Computed values

| formula | space group | case | functional | calculated bandgap energy [eV] | observed |
|---|---|---|---|---|---|
| hafnium nitride | P63/mmc | -2.25% uniaxial deformation along [0001], cell otherwise fixed | hybrid DFT (HSE06) | 0.00 | unstrained HfN (Fm-3m): band gap = 0 eV (a metal, no gap) |
| 1T-nickel ditelluride | - | - | hybrid DFT (HSE06) | 0.00 | band gap = 0 eV (a metal, no gap) |